Simulation summary

crystal	symmetry	system	measured	theory	remark	result
Co-Fe compound Co₃Fe	Pm3̄m	-	-	PBE	-	cell length a 3.553 angstrom; ρ 8.616 g/cc; mean nearest-neighbour (NN) spacing 2.512 angstrom
tetragonal cesium superoxide	-	under biaxial strain of -1.2% in the (001) plane	-	r2SCAN	-	electronic DOS in a window of about ±0.2 eV centered on the Fermi energy 2.183 states/eV per atom; average v_F 0.909 10⁵ m/s; E_strained − E_unstrained 1.755 meV atom⁻¹; avg. in-plane stress (+ = tension) -0.772 GPa
AlB₇N₈	Cm	under biaxial strain of +1% in the (001) plane	-	GFN1-xTB (tight binding)	-	mean atomic volume 6.6 Å^3/atom
nickel chloride	-	isolated sheet	-	r2SCAN	-	frequency of the lowest Γ-point optical mode (negative values denote imaginary frequencies) 170.6 cm^-1
MgIn3	I4/mmm	-	-	MS2	doubtful: it includes the strain energy of another functional's geometry	energy relative to the P4/mmm phase -17.66 meV atom⁻¹
yttrium orthoaluminate	Imma	uniaxial strain ∥ [001]: -0.75%	-	PBE	doubtful	direction-averaged hole mass m_h (harmonic mean) 1.033 m_e
MoSiC₂	P6₃mc	under biaxial strain of +1% in the (0001) plane	-	SevenNet-l3i5 (machine-learned potential)	-	E_strained − E_unstrained 3.062 meV atom⁻¹; avg. in-plane stress (+ = tension) 4.181 GPa
cupric oxide	P6₃mc	-	CuO (C2/c): Debye temperature 390 K (calorimetric, low-temperature heat capacity)	PBE	-	θ_D from elastic constants 279.5 K
WMo₃S₆Se₂	Cm	-	-	PET-OMAD-S+D3(BJ) (machine-learned potential)	-	frequency of the lowest Γ-point optical mode (negative values denote imaginary frequencies) 33.52 cm^-1
Li-Ag compound LiAg₃	P6₃/mmc	-	-	r2SCAN	doubtful	electronic DOS in a window of about ±0.2 eV centered on the Fermi energy 0.293 states/eV per atom
lithium orthoantimonate	I4/mmm	under biaxial strain of +0.8% in the (001) plane	unstrained Li3SbO4 (P2/c): volume 9.49 Å³/atom (293 K, diffraction)	PBEsol	-	mean atomic volume 9.3 Å^3/atom
WMoN2	Imm2	-0.5% uniaxial strain along [100]	-	PBEsol	-	calculated bandgap energy 0.00 eV
aluminum niobate	P4̄m2	at 8 GPa	-	mBJ	-	calculated bandgap energy 3.01 eV
Hf₃ReS₄Se₄	P3m1	at 4 GPa	-	PBEsol	-	electronic DOS in a window of about ±0.4 eV centered on the Fermi energy 0.349 states/eV per atom; maximum site-projected spin moment 0.011 Bohr magnetons
strontium subnitride	R3̄m	-	-	rev-vdW-DF2	-	mean atomic volume 29.6 Å^3/atom
HfNb2V3N6	P3m1	+2% uniaxial strain along [11-20]	-	PBE	-	cell length a 2.922 angstrom; cell parameter along the c axis 15.98 angstrom; ρ 8.341 g/cc; mean nearest-neighbour (NN) spacing 2.127 angstrom; min. Hf–1NN distance 2.213 angstrom; first-shell Hf bond distance (max.) 2.245 angstrom